## ZrMoN (P3m1)
PBEsol results
remark: without LO-TO splitting
maximum zone-center phonon frequency (no LO-TO splitting): 560 cm-1

## antifluorite K2S, under 1.5 GPa pressure
PBEsol results
remark: without LO-TO splitting
maximum zone-center phonon frequency (no LO-TO splitting): 191 cm-1

## zinc-blende BP (F-43m), -0.5% uniaxial strain along [111]
PBEsol results
remark: without LO-TO splitting
maximum zone-center phonon frequency (no LO-TO splitting): 819 cm-1
experiment: unstrained BP (zinc blende, F-43m): highest zone-centre phonon = 794 cm⁻¹ (300 K, Raman scattering)

## WMoCuAl5 (P4/mmm)
r2SCAN results
remark: without LO-TO splitting
maximum zone-center phonon frequency (no LO-TO splitting): 400 cm-1

## hcp Ru
PBEsol results
remark: without LO-TO splitting
maximum zone-center phonon frequency (no LO-TO splitting): 266 cm-1

## α-Ti
GFN1-xTB (tight binding) results
remark: without LO-TO splitting
maximum zone-center phonon frequency (no LO-TO splitting): 307 cm-1

## B3 AlP
PET-OMAD-S (machine-learned potential) results
remark: without LO-TO splitting
maximum zone-center phonon frequency (no LO-TO splitting): 432 cm-1
experiment: zone-centre TO phonon = 54.6 meV (300 K)

## ε-TiH2 (I4/mmm), sheared by +3.38% between the [001] and [110] axes
r2SCAN results
remark: without LO-TO splitting
maximum zone-center phonon frequency (no LO-TO splitting): 1411 cm-1

## ZrRuNiSi2 (I-4m2)
PBEsol results
remark: without LO-TO splitting
maximum zone-center phonon frequency (no LO-TO splitting): 522 cm-1

## PtCu2 (Immm)
PET-OMAD-S (machine-learned potential) results
remark: without LO-TO splitting
maximum zone-center phonon frequency (no LO-TO splitting): 213 cm-1

## half-Heusler YNiSb, under 2 GPa pressure
PBEsol results
remark: without LO-TO splitting
maximum zone-center phonon frequency (no LO-TO splitting): 209 cm-1

## LaSF (P4/nmm), (001)-plane biaxial strain: +1.5%
PBEsol results
remark: without LO-TO splitting
maximum zone-center phonon frequency (no LO-TO splitting): 335 cm-1